Calculated properties

LiI [Fm-3m] (-3% biaxial strain in the (001) plane) was studied in LDA (remark: without LO-TO splitting), where its ω_max(Γ) equals 232 cm-1. When LiI (Fm-3m) is measured, the highest zone-centre phonon is 144 cm⁻¹ (film, far-infrared transmission).